Simulation summary

1. strontium platinum arsenide SrPtAs in No. 109: AM05 electronic density of states near the Fermi level (within about 0.2 eV) 0.389 states/eV per atom, total-energy difference E − E_P63/mmc -13.07 meV per atom
2. RhAg4 intermetallic in No. 87, +2.4% uniaxial deformation along [001], cell otherwise fixed: hybrid DFT (HSE06) lowest Γ-point phonon frequency excluding acoustic modes (imaginary reported as negative) 97.90 cm-1
3. RuPdZnGa intermetallic in No. 47: TPSS volume per atom 13.7 Å^3/atom
4. rubidium potassium copper chloride Rb2KCu3Cl6 in No. 12: DFT (r2SCAN) volume per atom 38.6 Å^3/atom
5. Cs2NaIrCl6 in Fm-3m, -0.8% uniaxial strain along [110]: vdW-DF3-opt2 E_strained − E_unstrained 0.210 meV per atom, uniaxial tensile stress (negative in compression) -0.302 GPa
6. Lu2SiSe in No. 166: hybrid DFT (HSE06) calculated VBM–CBM gap 0.00 eV
7. 3R-ScCuO2: optB88-vdW calculated lowest direct bandgap 2.411 eV [observed: optical gap = 3.88 eV (3-layer polytype, powder, UV-vis absorption spectra)]
8. rock salt GaN, (111) plane strained biaxially by -3%, remaining dimensions unchanged: hybrid DFT (HSE06) calculated lowest direct bandgap 4.942 eV, E_strained − E_unstrained 37.22 meV per atom, mean in-plane stress σ_∥ (positive = tensile) -22.83 GPa [observed: unstrained GaN (hexagonal, P63mc): band gap = 3.44 eV (298 K)]
9. YAu2Al3 intermetallic in No. 191: hybrid DFT (HSE06) electronic density of states near the Fermi level (within about 0.2 eV) 0.226 states/eV per atom
10. Ti2ZrNi intermetallic in No. 123: mBEEF electronic density of states near the Fermi level (within about 0.2 eV) 0.934 states/eV per atom, Fermi-surface average of v_F 2.863 10⁵ m/s
11. Ga2AsSb in No. 156, under uniaxial strain of -1.2% in the [11-20] direction: DFT (r2SCAN) E_strained − E_unstrained 1.019 meV per atom, uniaxial tensile stress (negative in compression) -1.084 GPa
12. Al2TaAsO8 in Cmmm: DFT-PBEsol (remark: without LO-TO splitting) maximum zone-center phonon frequency (no LO-TO splitting) 882 cm-1
13. Mo4CuGa intermetallic in No. 97: DFT (LDA) electronic density of states near the Fermi level (within about 0.2 eV) 0.690 states/eV per atom
14. copper fluoride CuF3 in No. 12: TASK net magnetization 0.50 Bohr magnetons per atom
15. PbB2SiO6 in No. 148: hybrid DFT (HSE06) volume per atom 10.4 Å^3/atom
16. RbSrBi intermetallic in No. 129: DFT (r2SCAN) volume per atom 48.1 Å^3/atom
17. BaMgAsBr in No. 129: vdW-DF-cx electron effective mass 0.32 m₀
18. SiSnO4 in No. 14: DFT-PBEsol lowest Γ-point phonon frequency excluding acoustic modes (imaginary reported as negative) 137.1 cm-1, average κ_L at 300 K 12.26 W/(m K), average lattice thermal conductivity of the isotopically pure crystal at 300 K 12.51 W/(m K)
19. RuPSe in No. 14, (001) plane strained biaxially by +2.25%, remaining dimensions unchanged: DFT (r2SCAN) (remark: without LO-TO splitting) maximum zone-center phonon frequency (no LO-TO splitting) 352 cm-1
20. Hf2CrN3 in Immm: HISS (remark: doubtful) volume per atom 11.2 Å^3/atom
21. La2CaNi2 intermetallic in No. 65: DFT (r2SCAN) ρ(300 K) 60.4 uOhm cm
22. sodium lithium strontium telluride NaLi3Sr2Te4 in No. 8: DFT-PBEsol volume per atom 29.3 Å^3/atom
23. scandium indium gallium nitride ScIn3GaN5 in No. 160, biaxially strained by -0.75% in the (0001) plane: PET-MAD-S 1.6+D3(BJ) (machine-learned potential) lowest Γ-point phonon frequency excluding acoustic modes (imaginary reported as negative) 50.68 cm-1
24. lead germanide Pb3Ge5 in No. 38, biaxially strained by +2.25% in the (010) plane: DFT-PBEsol volume per atom 29.7 Å^3/atom